DFT results

We ran WC on monoclinic Ga5InAs2PSb3 in Cm and found that its calculated band gap is 0.0 eV.
When Al3AsSb2 in Imm2 is calculated with rSCAN, the calculated band gap is 1.3 eV.
When the (110) surface plane of tetragonal NbP (niobium monophosphide) in I41md (3.5 Å film) is calculated with PBEsol0, the calculated band gap is 0.0 eV. In the lab, bulk NbP (non-centrosymmetric tetragonal, I41md) shows a band gap of 0 eV (metallic, no gap).
When the (100) surface of SrLaCuO4 in I4mm (7.6 Å film) is calculated with r2SCAN, the calculated band gap is 0.0 eV.
We ran PBEsol on the (11-20) surface of In3GaAlSb5 in R3m (6.8 Å film) (remark: doubtful: the gap is so narrow that the bands may be crossed or inverted) and found that its calculated band gap is 0.1 eV.
When the (10-10) surface plane of trigonal GaIn5N6 in P31m (5.2 Å film) is calculated with HSE06, the calculated band gap is 1.2 eV.
When the (100) surface plane of orthorhombic IrWO4 in Cmmm (9.8 Å film) is calculated with r2SCAN, the calculated band gap is 0.0 eV.
We ran r2SCAN on monoclinic ordered K0.5Rb0.5YCdAs2 in Cm and found that its calculated band gap is 1.1 eV.
We ran WC on zincblende tantalum(IV) carbide and found that its calculated band gap is 0.0 eV.
We ran PBE+D3(BJ) on a nanosheet of monoclinic PtSnS4 in P2/m (1 layer) and found that its calculated band gap is 1.2 eV.
When a (110) thin film of Ca (calcium metal) (about 14 Å thick, with Sr for the outermost Ca) is calculated with PBE, the calculated band gap is 0.0 eV.
We ran PBEsol on the (001) surface plane of monoclinic YNbO4 (yttrium orthoniobate) in P2/c (7.9 Å film) and found that its calculated band gap is 3.6 eV. Measurements on bulk YNbO4 (monoclinic fergusonite, C2/c) find a band gap of 4.55 eV (powder, UV-vis diffuse reflectance).